Calculated properties

rVV10 predicts that trigonal MoSSe (space group #156) has a density of 5.819 g/cm³, a mean distance to the nearest neighbour of 2.495 Å, a lattice constant a of 3.294 Å, a lattice constant c of 6.286 Å and a mean distance from the Mo site to its 6 nearest neighbours of 2.522 Å.

DFT (PBE) predicts that trigonal HgCd$_2$Zn$_2$Se$_5$ (space group #156) has a density of 5.744 g/cm³, a mean distance to the nearest neighbour of 2.582 Å, a lattice constant a of 4.251 Å, a lattice constant c of 35.13 Å and a mean distance from the Zn site to its 4 nearest neighbours of 2.545 Å.

DFT (PBEsol) gives tetragonal MnAuSb (space group #119) a density of 9.785 g/cm³, a mean distance to the nearest neighbour of 2.741 Å, a lattice constant a of 4.509 Å, a lattice constant c of 6.239 Å and a mean distance from the Au site to its 8 nearest neighbours of 2.741 Å.

DFT (PBE) gives Ti2MoNbRu4 (space group Pmmm) a density of 9.536 g/cm³, a mean distance to the nearest neighbour of 2.660 Å, a lattice constant a of 3.043 Å, a lattice constant b of 6.075 Å, a lattice constant c of 6.490 Å and a mean distance from the Mo site to its 14 nearest neighbours of 2.905 Å.

r²SCAN+D3(BJ) gives SnMoS4 (space group P-6m2) a density of 4.737 g/cm³, a mean distance to the nearest neighbour of 2.496 Å, a lattice constant a of 3.375 Å, a lattice constant c of 12.19 Å and a mean distance from the Sn site to its 6 nearest neighbours of 2.538 Å.

DFT (PBE) gives AuBi4 (space group Ccce) a density of 11.18 g/cm³, a mean distance to the nearest neighbour of 2.981 Å, a lattice constant a of 6.714 Å, a lattice constant b of 13.34 Å, a lattice constant c of 6.852 Å and a mean distance from the Bi site to its 4 nearest neighbours of 3.186 Å.

DFT (PBEsol) gives O3-NiNaO$_2$ (space group #166) a density of 4.849 g/cm³, a mean distance to the nearest neighbour of 2.058 Å, a lattice constant a of 2.953 Å, a lattice constant c of 15.47 Å and a mean distance from the Ni site to its 6 nearest neighbours of 1.964 Å. Measurements on it find a = 2.96 Å (CsCl2I type, high-temperature form, stable above 220 C). Measurements on NiNaO2 (monoclinic low-temperature form, C2/m) find a density of 4.72 g/cm³.

DFT (PBE) gives Lu2TaNbO8 (space group C2) a density of 8.510 g/cm³, a mean distance to the nearest neighbour of 1.963 Å, a lattice constant a of 7.017 Å, a lattice constant b of 10.97 Å, a lattice constant c of 5.079 Å and a β of the conventional cell of 131.4 °.

DFT (r2SCAN) predicts that HfTa2Nb2Si5 (space group R3m) has a density of 8.295 g/cm³, a mean distance to the nearest neighbour of 2.568 Å, a lattice constant a of 3.658 Å, a lattice constant c of 44.91 Å and a mean distance from the Si site to its 6 nearest neighbours of 2.590 Å.

DFT (r2SCAN) predicts that monoclinic TaAs$_2$ (space group #12) has a density of 10.13 g/cm³, a mean distance to the nearest neighbour of 2.603 Å, a lattice constant a of 9.369 Å, a lattice constant b of 3.419 Å, a lattice constant c of 7.803 Å and a β of the conventional cell of 119.8 °. Experiment gives it a density of 10.34 g/cm³ (NbAs2 type, X-ray density, X-ray diffraction) and a = 9.337, b = 3.385, c = 7.771 Å (monoclinic OsGe2-type, C2/m setting, powder XRD, on the paper's own axes).

DFT (PBEsol) predicts that orthorhombic TiZrPb$_2$O$_6$ (space group #38) has a density of 7.936 g/cm³, a mean distance to the nearest neighbour of 2.010 Å, a lattice constant a of 7.926 Å, a lattice constant b of 5.770 Å, a lattice constant c of 5.943 Å and a mean distance from the Ti site to its 6 nearest neighbours of 2.034 Å.

DFT-LDA gives monoclinic In$_2$Li$_2$SSe$_3$ (space group #5) a density of 4.439 g/cm³, a mean distance to the nearest neighbour of 2.436 Å, a lattice constant a of 12.78 Å, a lattice constant b of 5.831 Å, a lattice constant c of 5.741 Å and a β of the conventional cell of 116.3 °.

DFT (PBE) gives monoclinic GeC$_2$O$_6$ (space group #5) a density of 3.833 g/cm³, a mean distance to the nearest neighbour of 1.428 Å, a lattice constant a of 8.197 Å, a lattice constant b of 4.125 Å, a lattice constant c of 4.937 Å and a β of the conventional cell of 91.29 °.

DFT (PBEsol) gives MgAl2ZrO6 (space group P4/mmm) a density of 4.657 g/cm³, a mean distance to the nearest neighbour of 1.949 Å, a lattice constant a of 3.597 Å, a lattice constant c of 7.317 Å and a mean distance from the Mg site to its 12 nearest neighbours of 2.652 Å.

DFT (PBEsol) gives monoclinic TaHf$_5$N$_6$ (space group #10) a density of 14.35 g/cm³, a mean distance to the nearest neighbour of 2.226 Å, a lattice constant a of 5.479 Å, a lattice constant b of 3.158 Å, a lattice constant c of 7.742 Å and a β of the conventional cell of 90.01 °.

DFT (PBEsol) predicts that trigonal TiNbHfN$_3$ (space group #156) has a density of 9.613 g/cm³, a mean distance to the nearest neighbour of 2.164 Å, a lattice constant a of 3.091 Å, a lattice constant c of 7.543 Å and a mean distance from the Nb site to its 6 nearest neighbours of 2.207 Å.